Simulation summary

orthorhombic FeMnYO$_5$ (Pbam), transition: Curie by HSE06 fit to orders → mean-field Curie temperature from HSE06 energy mapping 203 K, θ$_{CW}$ (HSE06, fit to magnetic configurations) -143 K, magnon bandwidth from HSE06 energy mapping 46 meV, D$_{sw}$ (HSE06 energy mapping) 63 meV Å²
CaCu3Ge4O12 (Im-3), transition: Curie by HSE06 fit to orders → mean-field Curie temperature from HSE06 energy mapping 7 K, θ$_{CW}$ (HSE06, fit to magnetic configurations) 7 K, magnon bandwidth from HSE06 energy mapping 5 meV, D$_{sw}$ (HSE06 energy mapping) 13 meV Å² [observed: Curie-Weiss temperature 14.2 K (by a Curie–Weiss fit, on a polycrystal)]
rhombohedral VAlO$_3$ (R3c), transition: Curie by HSE06 fit to orders → mean-field Curie temperature from HSE06 energy mapping 65 K, θ$_{CW}$ (HSE06, fit to magnetic configurations) 65 K, magnon bandwidth from HSE06 energy mapping 38 meV, D$_{sw}$ (HSE06 energy mapping) 29 meV Å²
Mn3GeO6 (R3), transition: Curie by HSE06 fit to orders → mean-field Curie temperature from HSE06 energy mapping 217 K, θ$_{CW}$ (HSE06, fit to magnetic configurations) -170 K, magnon bandwidth from HSE06 energy mapping 34 meV, D$_{sw}$ (HSE06 energy mapping) 131 meV Å²
orthorhombic VCrMgO$_4$ (Imma), transition: Curie by HSE06 fit to orders → mean-field Curie temperature from HSE06 energy mapping 149 K, θ$_{CW}$ (HSE06, fit to magnetic configurations) -157 K, magnon bandwidth from HSE06 energy mapping 54 meV
LiLa2MoO6 (P21/c), transition: Curie by HSE06 fit to orders → mean-field Curie temperature from HSE06 energy mapping 6 K, θ$_{CW}$ (HSE06, fit to magnetic configurations) 6 K, magnon bandwidth from HSE06 energy mapping 6 meV, D$_{sw}$ (HSE06 energy mapping) 11 meV Å² [observed: Curie-Weiss temperature -45 K (from the Curie regime above about 150 K, from the magnetic susceptibility)]